Calculated properties

Task: estimate the r²SCAN result for rhombohedral Mg₇CdO₈ (R3̄m).
Answer: volume 9.7 Å³/atom

Task: estimate the HSE result for monoclinic Y₂C₃N₆ (C2/m).
Answer: volume 12.7 Å³/atom

In the lab, PtFe (P4/mmm) shows a volume of 13.70 Å³/atom (diffraction).
Task: estimate the AM05 result for L10 PtFe (P4/mmm) (remark: not the ground state).
Answer: volume 13.2 Å³/atom

Task: estimate the r²SCAN result for monoclinic Y₄PSe₂Te (P2/m).
Answer: volume 25.1 Å³/atom

Q: What does rev-vdW-DF2 give for trigonal HfSnTe₄ (P3̄m1)?
A: The volume is 31.3 Å³/atom.

Q: What does GGA-PBEsol give for orthorhombic HfZrV₆Ge₄ (Amm2) (-1.2% (001) biaxial strain)?
A: The volume is 14.8 Å³/atom.

Q: What does PBEsol+D3 give for chalcopyrite CdGeAs₂ (I4̄2d) (under 2 GPa)?
A: The volume is 23.7 Å³/atom.

Task: estimate the r²SCAN result for cubic Mg₃ZnS₄ (P4̄3m).
Answer: volume 21.8 Å³/atom

Task: estimate the r²SCAN result for rhombohedral LiIBr₂ (R3̄m).
Answer: volume 31.5 Å³/atom

Task: estimate the HSE result for tetragonal Ca₂TiO₄ (I4/mmm).
Answer: volume 12.4 Å³/atom

Q: What does HSE give for Cs2Rb2KCuSb2 (R-3m) (-2% biaxial strain in the (10-10) plane)?
A: The volume is 40.8 Å³/atom.

Q: What does EAM (force field) give for tetragonal WCoNi₆ (P4/mmm)?
A: The volume is 11.3 Å³/atom.

Task: estimate the r²SCAN result for hexagonal Cu₄SrCS (P6̄m2).
Answer: volume 17.3 Å³/atom

Q: What does r²SCAN give for monoclinic UV₂O₆ (C2/m)?
A: The volume is 12.0 Å³/atom.

Q: What does HSE06+D3 give for C2H4N2Se2 (P21/c)?
A: The volume is 13.9 Å³/atom.

Q: What does rev-vdW-DF2 give for monoclinic YAlCl₆ (C2) (+1% (001) biaxial strain)?
A: The volume is 26.1 Å³/atom.

Q: What does r2SCAN+rVV10 give for trigonal MoW₂S₄Se₂ (P3̄m1)?
A: The volume is 18.9 Å³/atom.

Q: What does r²SCAN give for Ti2Fe3Al (P4/mmm) (+2% uniaxial strain along [001])?
A: The volume is 12.4 Å³/atom.

Experimentally, La2Ti2O7 (P21) has a volume of 12.65 Å³/atom (diffraction).
Q: What does GGA-PBEsol give for La2Ti2O7 (C2/m)?
A: The volume is 16.2 Å³/atom.

In experiments on unstrained Ca2B2SiO7 (P-421m), the volume is 10.19 Å³/atom (diffraction).
Task: estimate the GGA-PBEsol result for okayamalite (Ca₂B₂SiO₇) (-2% uniaxial strain parallel to [100]).
Answer: volume 10.0 Å³/atom

Task: estimate the PET-OMat-S (machine-learned potential) result for Zr3Co2Sn3 (P-62m).
Answer: volume 19.3 Å³/atom

Q: What does rev-vdW-DF2 give for TiRe2S4Se2 (P3m1) (at 1 GPa)?
A: The volume is 19.4 Å³/atom.

Task: estimate the r²SCAN result for ScBr2I (P63/mmc).
Answer: volume 32.8 Å³/atom

Task: estimate the DFT-LDA result for rhombohedral Ca₂AgPt₃ (R3̄m).
Answer: volume 18.3 Å³/atom